Computed values

Q: What does GGA-PBE give for a 2D slab of orthorhombic MoWSe₄ in Pmma, #51 (2-layer-thick film)?
A: The calculated energy band gap is 1.2 eV.
As measured, Mo0.5W0.5Se2 (monolayer, P63/mmc) has an optical gap of 1.57 eV (monolayer, 300 K, photoluminescence).

Task: estimate the PET-MAD-S 1.6 (machine-learned potential) result for rhombohedral PdPtK₄ in R3̄m, #166.
Answer: single-crystal elastic constant C44 8.64 GPa, Poisson's ratio (Voigt–Reuss–Hill average) 0.308, longitudinal acoustic velocity (polycrystalline average) 2.772 km/s, transverse acoustic velocity vT in polycrystalline form 1.460 km/s and θD^el 146.4 K

Q: What does PBE+rVV10L give for a tetragonal InAu(110) slab in P4/mmm, #123 (film 8.0 angstroms in thickness) (remark: doubtful: it includes the strain energy of another functional's geometry)?
A: The surface energy σ is 0.6 J m-2.

Q: What does rVV10 give for a sheet of MoSeTe in Pnma (3 layers)?
A: The conduction band minimum below the vacuum level is 4.1 eV.

Q: What does PET-OMat-S (machine-learned potential) give for Fe substituting for Ni in NiAl in P4/mmm (under -1% of biaxial strain in the (001) plane, 1 in 16)?
A: The energy of substitution is 0.7 eV.

Task: estimate the PBE+D3(BJ) result for a tetragonal NaRbHI(110) slab in P4mm, #99 (film 12.3 angstroms in thickness).
Answer: ionisation energy 4.7 eV

Task: estimate the HSE06 result for hexagonal scandium oxysulfide in P6₃/mmc, #194.
Answer: calculated widest DOS gap near the Fermi level EF 3.272 eV and calculated ε(lowest unoccupied) − ε(highest occupied) 3.272 eV

Task: estimate the r²SCAN+D3(BJ) result for a sheet of WSSe in Cm (2 layers).
Answer: cleavage energy Ecl 0.5 J m-2

Task: estimate the optB88-vdW result for a 2D slab of rhombohedral BiSbSe₂Te in R3m, #160 (2-layer-thick film) (remark: doubtful).
Answer: conduction band minimum below the vacuum level 5.2 eV

Task: estimate the GGA-PBEsol result for the point defect Hf(La) in lanthanum zirconate pyrochlore (1-in-8 replacement).
Answer: net magnetic moment of the simulation cell (spin only) 0.998 μB and largest local magnetic moment (spin contribution) 0.126 μB

Q: What does GGA-PBE give for monoclinic Hg₆Cd₂SSeTe₆ in Pm, #6?
A: The enthalpy of formation is -0.2 eV atom⁻¹.

Task: estimate the PBE+D3(BJ) result for a 2D slab of 2H-tin disulfide (4-layer-thick film).
Answer: cleavage energy Ecl 0.3 J m-2